Within r2SCAN, Y7In2Se3 [C2/m] (remark: doubtful) is found to have a V/N of 27.3 Å³/atom. BeZn3Te3S [R3m] was studied in SCAN+rVV10 (remark: doubtful: the cell isn't fully relaxed), where its V/N equals 24.1 Å³/atom. Within r²SCAN+D3(BJ)-ATM, tetragonal Ag8 In1 [I4/mmm] is found to have a V/N of 17.5 Å³/atom. Within PBEsol, tetragonal Ce1 Mg2 Si2 [P4/mmm] is found to have a V/N of 20.1 Å³/atom. As measured, it has a volume of 20.83 Å³/atom (diffraction). monoclinic Cr3 Pd7 [C2/m] was studied in PBEsol (remark: not the ground state), where its V/N equals 14.1 Å³/atom. tetragonal Cu1 Ti1 W1 [P4/nmm] was studied in EAM (force field), where its V/N equals 15.4 Å³/atom. Within r2SCAN, tetragonal Mo4 Ta1 W4 [I4/mmm] is found to have a V/N of 16.0 Å³/atom. Within r2SCAN, monoclinic Ge1 Mo2 Si3 Ta4 Zr2 [C2] is found to have a V/N of 16.6 Å³/atom. Within vdW-DF3-opt2, monoclinic As3 Cd2 P1 Si2 [C2] is found to have a V/N of 23.6 Å³/atom. Within r²SCAN+D3(BJ), TaNbWVS8 [Pmm2] is found to have a V/N of 18.7 Å³/atom. Within PET-OMat-S (machine-learned potential), Mg2RuIn [Cmcm] is found to have a V/N of 19.7 Å³/atom. Pt2Ni3GeSi3 [Amm2] was studied in PET-OMat-S (machine-learned potential), where its V/N equals 13.3 Å³/atom. Within PET-OMat-S (machine-learned potential), Ni4Co8Pd3Pt [P3m1] is found to have a V/N of 12.2 Å³/atom. rhombohedral Br3 Y1 [R-3] was studied in r²SCAN+D3(BJ), where its V/N equals 34.7 Å³/atom. trigonal As1 Ba1 H1 Mg1 [P3m1] was studied in HSE06, where its V/N equals 22.3 Å³/atom. Cs2NaFeH6 [P-3m1] was studied in PBEsol, where its V/N equals 18.1 Å³/atom. Within HSE06, trigonal Ga1 H1 Rb1 Sb1 [P3m1] is found to have a V/N of 26.7 Å³/atom. MgCd4S3Se2 [Cm] was studied in PET-OMAD-S (machine-learned potential), where its V/N equals 25.7 Å³/atom. monoclinic Ni2 Sb1 Sn2 [P21/m] was studied in r2SCAN, where its V/N equals 18.8 Å³/atom. monoclinic Cr5 Sc1 [C2/m] was studied in HSE06, where its V/N equals 12.5 Å³/atom. Bi2CuO4 [I4/mmm] was studied in PBEsol, where its V/N equals 13.5 Å³/atom. Experimentally, Bi2CuO4 (P4/ncc) has a volume of 14.96 Å³/atom (75 K, diffraction). Within PBEsol, trigonal C1 Mn6 N2 [P-31m] is found to have a V/N of 9.3 Å³/atom. monoclinic Ag1 As3 Ge2 [Cc] was studied in SevenNet-0 (machine-learned potential), where its V/N equals 25.2 Å³/atom. orthorhombic Fr1 Na2 P1 [Pmmn] was studied in r²SCAN+D4, where its V/N equals 32.4 Å³/atom. tetragonal Co4 Hf5 Zn1 [P4/mmm] was studied in PBEsol, where its V/N equals 15.6 Å³/atom. rhombohedral Hf2 Se3 [R-3] was studied in r2SCAN, where its V/N equals 22.8 Å³/atom. monoclinic Al1 Cu3 Ga1 Y2 [Cm] was studied in PBEsol, where its V/N equals 17.5 Å³/atom. Within MACE-MPA-0+D3(BJ) (machine-learned potential), monoclinic S5 Se1 W3 [Cm] is found to have a V/N of 18.2 Å³/atom. Within HSE06, monoclinic Cd1 Na2 S3 Se1 Si1 [Cm] is found to have a V/N of 21.9 Å³/atom. tetragonal Cu1 Pt2 Zn1 [I4/mmm] was studied in PBEsol, where its V/N equals 13.6 Å³/atom. Within PET-OMat-S (machine-learned potential), orthorhombic Co2 Ga5 La1 [Immm] is found to have a V/N of 17.3 Å³/atom. monoclinic Cd2 Mg1 S2 Te1 [Cm] was studied in HSE06, where its V/N equals 27.7 Å³/atom.